Experiment gives CaIn2O4 (Pnma) a band gap of 3.2 eV (powder, approximate, RuO2-loaded photocatalyst).
Q: What does DFT-HSE06 give for CaIn2O4 in Fd-3m?
A: The computed smallest valence-to-conduction band separation at the same k-point is 3.57 eV and the computed electronic band gap Eg with SOC included is 3.56 eV.

In experiments on BiTeCl (P63mc), the band gap is 0.7 eV (polar hexagonal layered, optical spectroscopy).
Task: estimate the DFT-HSE06 result for hexagonal BiTeCl in P63mc.
Answer: computed smallest valence-to-conduction band separation at the same k-point 1.84 eV

Q: What does r2SCAN+U give for rhombohedral MoCu2O4 in R-3?
A: The computed smallest valence-to-conduction band separation at the same k-point is 2.10 eV.

Task: estimate the DFT-HSE06 result for rhombohedral SnPbTeSe in R3m.
Answer: computed smallest valence-to-conduction band separation at the same k-point 0.42 eV

Task: estimate the DFT-HSE06 result for monoclinic Os2MgO6 in C2/m.
Answer: computed smallest valence-to-conduction band separation at the same k-point 2.07 eV

Measurements on FeP4 (monoclinic, P21/c) find a band gap of 0.32 eV (300 K, thermal gap, twice the resistivity activation energy, resistivity vs temperature).
Task: estimate the DFT-HSE06 result for beta-FeP4.
Answer: computed smallest valence-to-conduction band separation at the same k-point 1.85 eV

Q: What does r2SCAN+U give for rhombohedral Cr2NiGeO6 in R3?
A: The computed smallest valence-to-conduction band separation at the same k-point is 3.24 eV and the computed electronic band gap Eg with SOC included is 3.17 eV.

Q: What does DFT-HSE06 give for monoclinic La2Si2As2P3H in P21?
A: The computed smallest valence-to-conduction band separation at the same k-point is 1.04 eV.

Q: What does DFT-HSE06 give for triclinic Al6Au5HgMg11LiO24 in P-1?
A: The computed smallest valence-to-conduction band separation at the same k-point is 2.46 eV and the computed electronic band gap Eg with SOC included is 2.19 eV.

Task: estimate the DFT-HSE06 result for ferroselite (FeSe2).
Answer: computed smallest valence-to-conduction band separation at the same k-point 2.19 eV

Task: estimate the DFT-HSE06 result for trigonal Nb2NaKSe4 in P-3m1.
Answer: computed smallest valence-to-conduction band separation at the same k-point 1.42 eV

Task: estimate the DFT-HSE06 result for tetragonal Al4ThC4 in I4/m.
Answer: computed smallest valence-to-conduction band separation at the same k-point 0.83 eV

Task: estimate the DFT-HSE06 result for orthorhombic HgCsP in Cmcm.
Answer: computed smallest valence-to-conduction band separation at the same k-point 1.58 eV and computed electronic band gap Eg with SOC included 0.97 eV

Task: estimate the DFT-HSE06 result for rhombohedral MgCN2 in R-3m.
Answer: computed smallest valence-to-conduction band separation at the same k-point 5.96 eV

Q: What does HSEsol give for tetragonal Ga2MgSiAs4 in I-42m?
A: The computed smallest valence-to-conduction band separation at the same k-point is 1.57 eV, the computed electronic band gap Eg with SOC included is 1.49 eV, the density ρ is 4.50 g/cm3 and the energy above the lowest-energy combination of other phases is 16 meV per atom.

Q: What does PBE0 give for cubic SnTiSrBaO6 in F-43m?
A: The computed smallest valence-to-conduction band separation at the same k-point is 5.61 eV, the computed electronic band gap Eg with SOC included is 5.55 eV, the density ρ is 6.27 g/cm3 and the energy above the lowest-energy combination of other phases is 19 meV per atom.